CoTa2O6 (P42/mnm); PBE+U; high-frequency relative permittivity: 5.70
Mn2Mo3O8 (P63mc); BEEF-vdW; E_form: -1.8 eV/atom
antifluorite dilithium sulfide; RPBE; theoretical band-gap energy: 3.6 eV
perovskite terbium scandate, using the r²SCAN-relaxed structure; an optimally tuned hybrid (remark: 4f levels left out); theoretical minimum vertical gap between the valence and conduction bands: 7.09 eV; vs lab value: TbScO3 (Pnma): optical gap 5.61 eV (extrapolated as a direct edge, at an unstated temperature, by spectroscopic ellipsometry, on a film)
Li2CdGeS4 (Pmn21); PBE+D3; mean atomic volume: 21 Å³/atom; vs lab value: volume 21.10 Å³/atom (296 K, diffraction)
B2 ScPt; RPBE; cell length a: 3.331 Å; vs lab value: a = 3.268 Å (CsCl type)
NbBr5 (P-1); LAK; cell length a: 6.600 Å; cell length b: 7.178 Å; lattice constant c: 9.789 Å; α: 108.64 deg; lattice angle β: 90.94 deg; γ: 116.29 deg
orthorhombic indium orthovanadate; DFT-PBE; mean atomic volume: 14 Å³/atom; vs lab value: volume 13.53 Å³/atom (diffraction)
tetragonal FeSb2O4 (P42/mbc, no. 135); revPBE+D3 (remark: D3 may have made this false); mean atomic volume: 16 Å³/atom; vs lab value: volume 15.58 Å³/atom (diffraction)
LuNiSi3 (Cmmm); B3LYP; cell length a: 3.928 Å; cell length b: 20.872 Å; lattice constant c: 3.952 Å
cubic Ru2TiGe (Fm-3m, no. 225); DFT-HSE06; cell length a: 6.010 Å; vs lab value: a = 6.034 Å (polycrystal, 300 K, powder X-ray diffraction)
orthorhombic iridium disulphide (Pnma, no. 62), using the r²SCAN-relaxed structure; G₀W₀@r²SCAN; theoretical minimum vertical gap between the valence and conduction bands: 1.11 eV; vs lab value: optical gap 0.9 eV (300 K, direct)